Simulation summary

Compound & Space group & experiment & Functional & Remark & Result \\
\hline
ordered Mg$_{0.5}$Cd$_{0.5}$O & R$\bar{3}$m, no. 166 & - & HSE06, on the structure from r2SCAN & - & ε$_∞$ (HSE06) 3.98 \\
orthorhombic CuS & Cmcm & superconducting temperature 1.6 K & isotropic Eliashberg theory in PBEsol & - & isotropic Eliashberg T$_c$ 0.0 K \\
Li$_2$PtH$_6$ & Fm$\bar{3}$m, no. 225 & - & r2SCAN & - & bulk modulus B$_0$ 33 GPa \\
B3 BeSe & - & band gap 4.2 eV & DD-RSH-CAM with spin-orbit coupling & - & calculated bandgap 3.8 eV \\
Fe(SO$_4$)F & C2/c, no. 15 & - & r2SCAN+U & - & ΔH$_f$ -1.8 eV atom⁻¹ \\
BaFe(PO4)2 & C2/m & - & r2SCAN+U & - & thermal-conductivity-weighted median phonon mean free path Λ$_{50}$ at 300 K (Boltzmann transport, r2SCAN with Hubbard U) 4.7 nm; four-phonon contribution to the total scattering rate of heat-carrying phonons at 300 K (BTE, r2SCAN+U) 20.7 % \\
BiGeSbO$_6$ & P312, no. 149 & - & r2SCAN & - & magnetization M 0.0 Bohr magnetons per atom \\
NaZn$_2$Al$_4$ & Cmmm, no. 65 & - & r2SCAN & - & magnetization M 0.0 Bohr magnetons per atom \\
SrAu$_2$Ga$_2$ & P4/nmm, no. 129 & - & r2SCAN & - & elastic shear modulus 24 GPa; modulus of elasticity in tension 66 GPa \\
Tb$_2$Hf$_2$O$_5$Se$_2$ & I4/mmm, no. 139 & - & DD-RSH-CAM & 4f levels left out & calculated bandgap 3.5 eV \\
Ba$_2$Ag$_5$Hg & Cmcm, no. 63 & - & r2SCAN+rVV10 & - & bulk modulus B$_0$ 49 GPa \\
Zn$_2$TlSb$_2$ & I4cm, no. 108 & - & r2SCAN & - & mass per unit volume 7.30 g/cm^3; decomposition energy (negative if stable) 36 meV atom⁻¹; cohesive energy per atom 2.06 eV atom⁻¹; density of states at the Fermi level 0.503 per eV per atom \\